According to PBEsol, TiNa2K2Te4 [C222, orthorhombic] has a volume of 39.1 Å³ per atom.
According to r²SCAN, CsSrIrH6 [F-43m] has a volume of 15.2 Å³ per atom.
At the RS-DDH level, CuNa4KO2Se [P4/mmm, tetragonal] shows a calculated min. direct gap of 3.825 eV.
According to r²SCAN, NiCo2Zr2 [Immm, orthorhombic] has an E_f of -0.21 eV per atom.
At the LDA level, Nb3Co [Pm-3n] shows a density of states within about 0.2 eV of the Fermi energy of 0.930 states/eV per atom.
According to PBE0, SrMg2H6 [P4/mmm] has a volume of 12.7 Å³ per atom.
According to r²SCAN, Zn3BeTe4 [P-43m, cubic] has an a-axis lattice constant of 6.001 Å, a ρ of 5.499 g/cc, a nearest-neighbor distance averaged over all atoms of 2.543 Å and an average distance between Zn and its 4 nearest neighbours of 2.638 Å.
At the SevenNet-l3i5 (machine-learned potential) level, NiPd2Co [P4/mmm, tetragonal] (remark: without LO-TO splitting) shows a highest-frequency Γ mode without LO–TO splitting of 237 cm⁻¹.
At the rSCAN level, Zr3CN2 [P-3m1] (remark: doubtful: it includes the strain energy of another functional's geometry) shows an E_f of -1.73 eV per atom.
According to r²SCAN, In3Na3SeS5 [P31m, trigonal] has a volume of 21.7 Å³ per atom.
According to SOGGA11, WGe2 [I4/mmm] has a volume of 15.7 Å³ per atom.
According to TASK, V3S3SeTe2 [Cm, monoclinic] (in the unit cell of Mo3S3SeTe2) has a largest single-site spin moment (m_max) of 1.319 μB.
At the vdW-DF3-opt1 level, Zn4Se2STe [I-42m] shows an effective mass of electrons of 0.10 mₑ.
At the PBEsol level, Al6Zr2Y [P6/mmm, hexagonal] shows a density of states within about 0.2 eV of the Fermi energy of 0.346 states/eV per atom, a G_VRH of 75.99 GPa, an E_VRH of 182.7 GPa, a stiffness matrix element C11 of 205.5 GPa, a stiffness matrix element C12 of 52.98 GPa and a stiffness matrix element C13 of 61.69 GPa.
According to r²SCAN, Ga2Gd6CO [Fm-3m, cubic] (remark: doubtful: the cell and its end members may not have kept one structure) has a mixing energy relative to Gd3GaO and Gd3GaC in the Pm-3m structure of -59.44 meV/atom.
At the HSE06 level, Ag3NiMg2 [R-3m, rhombohedral] shows an E_f of 0.00 eV per atom.
According to HSE06, TaAs2 [P6422, hexagonal] has a stiffness matrix element C33 of 187.6 GPa, a stiffness matrix element C44 of 30.80 GPa, a polycrystalline Poisson's ratio ν (Hill average) of 0.352, an isotropic aggregate VP of 4.586 km/s, a speed of sound (shear waves, polycrystal) of 2.190 km/s and a Debye temperature from elastic constants of 288.0 K.
At the PET-OMat-S (machine-learned potential) level, Mg3Pd3In [R-3m] shows a G_VRH of 27.82 GPa, an E_VRH of 74.86 GPa, a stiffness matrix element C11 of 136.2 GPa, a stiffness matrix element C12 of 65.12 GPa, a stiffness matrix element C13 of 49.79 GPa and a stiffness matrix element C33 of 127.1 GPa.
At the PBEsol level, tetragonal KN3 shows a volume of 16.2 Å³ per atom. Experiment gives it a volume of 16.62 Å³/atom (diffraction).
At the rev-vdW-DF2 level, SnPt2Rh [P4/mmm, tetragonal] (-1.2% uniaxial deformation along [110]) shows a density of states within about 0.2 eV of the Fermi energy of 0.626 states/eV per atom and a mean magnitude of the group velocity on the Fermi surface of 3.008 10⁵ m/s.
According to SG4, Sc2GeSe [C2/m, monoclinic] has a density of states within about 0.4 eV of the Fermi energy of 0.296 states/eV per atom.
According to PET-OMat-S (machine-learned potential), CoNi3Ga4Ge4 [I-42m] (-2.4% uniaxial strain along [110]) has a lowest zone-center optical phonon frequency (negative if imaginary) of 80.27 cm⁻¹.
According to HSE06, Sr2Ag6Al3Ga [P-6m2] has an E_f of -0.23 eV per atom.
According to r²SCAN, AuK2Br2Cl2 [Cmmm, orthorhombic] has a highest Γ-point phonon frequency of the simulation cell of 261.8 cm⁻¹ and a mixing energy relative to K2AuBr4 and K2AuCl4 in the P4/mmm structure of -0.045 meV/atom.